Simulation summary

HSE06 predicts that a selenium-on-oxygen substitution (Se$_\text{O}$) in delafossite CuAlO$_2$ (No. 166) (1/14 substitution) has a calculated largest energy gap near the Fermi level of 2.768 eV and a calculated energy gap between occupied and unoccupied states of 2.768 eV. r2SCAN gives a neutral vanadium antisite on the magnesium site in Mg$_2$VO$_3$ (No. 12) (48 atoms/cell) (remark: doubtful: the run may have ended in a false, metastable or unconverged electronic or spin state) a calculated largest energy gap near the Fermi level of 1.491 eV and a calculated energy gap between occupied and unoccupied states of 1.491 eV. HISS gives Ba$_2$CoSi$_2$O$_7$ (No. 15) a calculated largest energy gap near the Fermi level of 5.681 eV, a calculated energy gap between occupied and unoccupied states of 5.681 eV and a maximum spin magnetic moment on a single atom of 2.635 μ_B. rev-vdW-DF2 predicts that Hf2ZrNi4Sb4 (I-42m) has a calculated largest energy gap near the Fermi level of 0.606 eV and a calculated energy gap between occupied and unoccupied states of 0.606 eV. HSE06 predicts that MgZn$_3$SeTe$_3$ (No. 160) has a calculated largest energy gap near the Fermi level of 2.299 eV and a calculated energy gap between occupied and unoccupied states of 2.299 eV. GW (G0W0 from r2SCAN) predicts that CsTlBr$_2$ (No. 166) has a calculated largest energy gap near the Fermi level of 5.037 eV and a calculated energy gap between occupied and unoccupied states of 5.037 eV. HSE06 predicts that a cadmium-on-gallium substitution (Cd$_\text{Ga}$) in Cu$_2$InGaSe$_4$ (No. 121) (1/4 substitution) has a calculated largest energy gap near the Fermi level of 0.821 eV and a calculated energy gap between occupied and unoccupied states of 0.000 eV. GW (G0W0 from HSE06) predicts that a strontium-on-barium substitution (Sr$_\text{Ba}$) (8-fold site) in Ba$_2$Sc$_2$O$_5$ (No. 123) (1/8 substitution) has a calculated largest energy gap near the Fermi level of 3.331 eV and a calculated energy gap between occupied and unoccupied states of 3.331 eV. r2SCAN predicts that CaAgAsO$_4$ (No. 63) has a calculated largest energy gap near the Fermi level of 1.910 eV and a calculated energy gap between occupied and unoccupied states of 1.910 eV. HSE06 gives a phosphorus-on-oxygen substitution (P$_\text{O}$) (site 2 of 4) in BaTeO$_4$ (No. 14) (1/32 substitution) a calculated largest energy gap near the Fermi level of 2.469 eV, a calculated energy gap between occupied and unoccupied states of 2.469 eV, a total spin moment per cell of 1 μ_B and a maximum spin magnetic moment on a single atom of 0.555 μ_B. In the lab, undoped SnS1.2Se0.8 (alloy, P-3m1) shows an optical gap of 1.71 eV (300 K, piezoreflectance). rVV10 predicts that a neutral Se vacancy (site 2 of 2) in Sn5S6Se4 (P-3m1) (45-atom cell) has a calculated largest energy gap near the Fermi level of 0.237 eV and a calculated energy gap between occupied and unoccupied states of 0.237 eV. r2SCAN predicts that Sn substituting for Si in BaAu2SiSe4 (I222) (1 in 4) has a calculated largest energy gap near the Fermi level of 1.028 eV and a calculated energy gap between occupied and unoccupied states of 1.028 eV. HSE06 predicts that Ga$_3$Al$_4$P$_7$ (No. 146) has a calculated largest energy gap near the Fermi level of 2.285 eV and a calculated energy gap between occupied and unoccupied states of 2.285 eV. In the lab, undoped Pb3O4 (P42/mbc) shows a band gap of 2.1 eV (powder, optical). HSE06 gives a lutetium-on-lead substitution (Lu$_\text{Pb}$) (3-fold site) in minium (Pb$_3$O$_4$) (1/12 substitution) a calculated largest energy gap near the Fermi level of 1.843 eV and a calculated energy gap between occupied and unoccupied states of 0.000 eV. When undoped ZnTe (sphalerite, F-43m) is measured, the band gap is 2.25 eV (at Γ). PBEsol gives Sn substituting for Zn in ZnTe (F-43m) (1 in 16) a calculated largest energy gap near the Fermi level of 0.484 eV and a calculated energy gap between occupied and unoccupied states of 0.484 eV. Experiment gives SrBi2O6 (P-31m) an optical gap of 1.93 eV (diffuse reflectance). DD-RSH-CAM predicts that SrBi$_2$O$_6$ (No. 162) has a calculated largest energy gap near the Fermi level of 4.256 eV and a calculated energy gap between occupied and unoccupied states of 4.256 eV.